- monoclinic V₃Ca₂O₈ (space group C2/m, no. 12): DFT-HSE06 HSE06 birefringence at 193 nm 0.219, refractive index n at 193 nm from the HSE06 band structure 2.17
- In2Ga3As3S3 (space group P31m), temperature: 300: DFT-r2SCAN largest eigenvalue of κ_lat (r2SCAN, phonon BTE, T = 300 K) 9.68 W/m·K, isotopically pure average lattice thermal conductivity at 300 K (r2SCAN, BTE) 9.46 W/m·K, fractional four-phonon contribution to the inverse lifetime of heat-carrying phonons at 300 K from Boltzmann transport theory at the r2SCAN level 7.4 %, phonon mean free path at which the normalized cumulative κL reaches 0.5 (BTE with r2SCAN, T = 300 K) 197.0 nm, lattice contribution to the thermal conductivity along a at 300 K (Boltzmann transport, r2SCAN functional) 9.28 W/m·K, lattice thermal cond. κ_latt ∥ b (T = 300 K, r2SCAN, Boltzmann eq.) 9.28 W/m·K
- AgCd2AlTe4 (space group I-4): r2SCAN+rVV10 theoretical density 5.58 g/cc, energy relative to the most stable decomposition products 5 meV per atom, cohesive energy per atom 2.90 eV per atom
- tetragonal SnCrCuS₄ (space group P4₁22, no. 91): DFT-r2SCAN shear modulus 45 GPa, E-modulus 116 GPa
- orthorhombic Zn₃CaSr (space group Cmcm, no. 63): r2SCAN+rVV10 cell volume per atom 25.1 Å³ per atom
- luzonite-type AlGa₃As₄: r2SCAN+rVV10 theoretical density 4.93 g/cc, energy relative to the most stable decomposition products 3 meV per atom, cohesive energy per atom 3.61 eV per atom
- monoclinic K₃SbO₄ (space group P2/c, no. 13): r2SCANh ion-clamped dielectric constant 2.92, lowest zone-center optical phonon frequency -45 cm⁻¹, highest zone-centre phonon wavenumber with the longitudinal-optical (LO) correction 656 cm⁻¹
- tetragonal CdMgTe₂ (space group I-42d, no. 122), temperature: 300: derived from AMSET without the carriers' screening of phonons (r2SCAN's bands fitted to HSE06's, with spin-orbit coupling), and from the phonons' Boltzmann equation (r2SCAN) maximum n-type thermoelectric figure of merit at 600 K (κL scaled from 300 K) 0.0935
- CsNbOBr4 (space group C2): DFT-HSE06 theoretical E_gap 3.02 eV
- Y2AuSn (space group Amm2): DFT-r2SCAN shear modulus 42 GPa, E-modulus 108 GPa
- stannite Cu2HgSiTe4 (space group I-42m), pair: Cu Hg: a learned potential minimum MLIP antisite pair formation energy (cells relaxed with the MLIP, not with DFT) 0.35 eV, machine-learned potential energy difference, lowest competing ordering minus the given structure, in cells relaxed by that potential and not by DFT (smallest cells, or any size if clearly below that structure) 16 meV per atom
- Nb5Rh (space group Cmmm), wavelength: 633, thickness: 10: DFT-PBEsol yellowness (b*) 7, C* 7, solar absorptance αs (flat surface) 29 %, daylight transmittance at a film thickness of 10 nm 16 %, bandwidth of hyperbolic dispersion 0.00 eV, polarization contrast in reflectance at 633 nm 6 points
- tetragonal AgGaTe₂ (silver gallium telluride) (space group I-42d, no. 122): r2SCAN, static, by perturbation theory powder-averaged static SHG coefficient 162.399 pm/V, largest zero-frequency second-harmonic coefficient d for co-polarized fields 221.88 pm/V
- In5Bi3 (space group I4/mcm), (310) surface: DFT (LDA) surface energy γ 0.46 J/m²
- orthorhombic GaY₃S₆ (space group Cmc2₁, no. 36): DFT-HSE06 theoretical Eg^dir 3.08 eV, theoretical energy gap including spin-orbit interaction 3.05 eV; vs experimental value: band gap = 2.88 eV (powder, optical absorption edge)
- Sm2SiO4Se (space group Pbcm), temperature: 300: Boltzmann equation in PBEsol isotropic average of κph at T = 300 K from the Peierls-Boltzmann equation at the PBEsol level 2.54 W/m·K, PBEsol Boltzmann-transport lattice thermal conductivity κl along the lowest-κ direction at 300 K 2.05 W/m·K, ratio of highest to lowest directional lattice thermal conductivity at 300 K from the Boltzmann transport equation with PBEsol 1.60, mean relative phonon linewidth at 300 K (BTE, PBEsol) 1.76 %, coherence fraction κC/κL at 300 K (PBEsol, BTE) 10.21 %
- tetragonal Al₂CTe (space group I-42d, no. 122): Boltzmann equation in r2SCAN fractional contribution of intermode tunnelling to κph at T = 300 K from the phonon Boltzmann equation in r2SCAN 0.81 %, κL,max/κL,min at 300 K (r2SCAN, BTE) 1.16, lattice contribution to the thermal conductivity along the least conducting axis at 300 K, calculated by solving the BTE with the r²SCAN functional 19.52 W/m·K, mean relative phonon linewidth at 300 K (BTE, r2SCAN) 0.49 %, average κL at 300 K (BTE, r2SCAN) 20.56 W/m·K, average lattice thermal conductivity at 300 K for a grain size of 20 nm (r2SCAN) 4.24 W/m·K
- rhombohedral Si₃Te₄ (space group R-3m, no. 166): r2SCAN+D4 bulk modulus K 36 GPa
- orthorhombic Au₄Ag₃ (space group Immm, no. 71): DFT-r2SCAN theoretical density 15.15 g/cc, energy relative to the most stable decomposition products 1 meV per atom, cohesive energy per atom 3.26 eV per atom, D(EF) 0.25 per eV per atom
- hexagonal Cs₆SiS₄ (space group P6₃mc, no. 186): r2SCAN+rVV10 (remark: the magnetic order is undecided) magnetic moment 0.14 Bohr magnetons per atom
- orthorhombic HfCs₂O₃ (space group Cmcm, no. 63), (110) facet: DFT-r2SCAN IP 3.23 eV
- monoclinic Ir₂Ac₅O₁₂ (space group C2/m, no. 12): r2SCAN with the gap of HSE06, with independent particles film extinction coefficient at 365 nm 0.43, film RI at 365 nm 2.10
- Ba4Ti11O26 (space group P1): r2SCANh theoretical E_gap 3.94 eV
- tolovkite (IrSbS) (space group P213): DFT-HSE06 theoretical Eg^dir 2.33 eV